r²SCAN gives F₇SbTl₂ in P1̄ an average volume per atom of 18.2 A^3/atom.
r2SCAN+U predicts that NaO₂₅Sr₉V₆ in P3 has an average volume per atom of 15.8 A^3/atom.
HSE06 predicts that La₅Nd₃O₁₂ in I2₁2₁2₁ has an average volume per atom of 17.9 A^3/atom.
r²SCAN gives Ni2Pd in P2/m an average volume per atom of 12.3 A^3/atom.
r2SCAN+rVV10 gives Al₂CuN₄V in I4̄2m an average volume per atom of 10.6 A^3/atom.
r²SCAN predicts that Mn₂NiPd₅ in Cmmm has an average volume per atom of 14.3 A^3/atom.
r2SCAN+rVV10 predicts that BiKSTe in P2₁/m has an average volume per atom of 31.2 A^3/atom.
r²SCAN gives AlB₁₀La₂ in I4̄m2 an average volume per atom of 11.7 A^3/atom.
r2SCAN+rVV10 predicts that tin in Cmmm has an average volume per atom of 27.7 A^3/atom. In the lab, Sn (I41/amd) shows a volume of 27.06 Å³/atom (298 K, diffraction).
r2SCAN+rVV10 predicts that SSe₃Sn₄ in R3̄m has an average volume per atom of 28.1 A^3/atom.
r²SCAN gives Ru₈Sn₅Ta₃ in R3̄m an average volume per atom of 16.3 A^3/atom.
r²SCAN gives potassium tetrasilicate in R3m an average volume per atom of 18.0 A^3/atom. Experimentally, K2Si4O9 (P63/m) has a volume of 12.00 Å³/atom (diffraction).